Simulation summary

[LDA] Sn3Se2S4 (space group P-1), atomically thin sheet, 2 layers thick (remark: doubtful): mh* (harmonic average over directions) = 0.457 mₑ
[HSE06] Ti3Cu (space group Pm-3n), neutral point defect v(Ti), titanium-rich, 32 atoms/cell (remark: doubtful: it includes the strain energy of another functional's geometry): energy of formation = 2.4 eV
[BEEF-vdW] TiVFeCo (110) surface (space group F-43m), t_film = 6.1 Å (remark: doubtful: it includes the strain energy of another functional's geometry): surface energy γ = 2.3 J/m²
[r2SCAN] Ga8PGeAs5Sb (space group P1), small pair separation: unit-cell edge length a = 8.018 Å, lattice parameter b = 8.063 Å, c = 13.44 Å, shortest Ge–Ge distance = 3.877 Å
[PBEsol+DMFT] IrCo4Ni (space group C2): largest long-lived d-shell local moment in the paramagnetic state = 0.772 μB, max. instantaneous d moment = 1.627 μB, quasi-particle mass in units of the bare band mass = 1.953
[r2SCAN+rVV10] Ni6Cu5Al (space group Immm), (001) surface, 10.7 Å film: average DOS within approximately ±0.2 eV of the Fermi level = 0.925 states/eV per atom
[vdW-DF2] elemental manganese (space group P63/mmc): average DOS within approximately ±0.2 eV of the Fermi level = 1.202 states/eV per atom, mean Fermi speed = 3.039 10⁵ m/s
[HSE06] Ca3SiO (space group Pnma): calculated band gap = 0.7 eV; vs experiment: band gap 0.87 eV (powder, diffuse reflectance)
[r2SCAN] WSi (110) surface (space group P4/nmm), t_film = 11.2 Å: work function φ = 4.5 eV
[PBEsol+DMFT] TiV2, film, in (110) orientation,, around 9 Å in thickness: largest long-lived d-shell local moment in the paramagnetic state = 0.508 μB, max. instantaneous d moment = 2.044 μB, quasi-particle mass in units of the bare band mass = 1.344
[HSE06] Y3ScC2Se2 (11-20) surface (space group P3m1), t_film = 3.7 Å: conduction band minimum below the vacuum level = 2.1 eV
[HSE06] Sr2Cu2SiGe3 (space group Pm): average DOS within approximately ±0.4 eV of the Fermi level = 0.256 states/eV per atom
[r2SCAN] LiH2OCl (space group Pmma), point defect Se(Cl), substituted fraction x = 1/8: net spin magnetic moment per cell = 1 μB, largest atomic spin magnetic moment = 0.468 μB
[rVV10] La4Bi3Te (space group I4/mmm) (remark: doubtful: it includes the strain energy of another functional's geometry): heat of formation = -1.2 eV atom⁻¹
[rev-vdW-DF2] NbPt2S3Te3 (space group Cm): cell volume per atom = 24 A^3/atom
[r2SCAN+SOC] Zr5Ge3 (space group Fmmm), point defect Ga(Ge) (9-fold site), substituted fraction x = 1/12 (remark: doubtful: it includes the strain energy of another functional's geometry): substitutional energy = 0.7 eV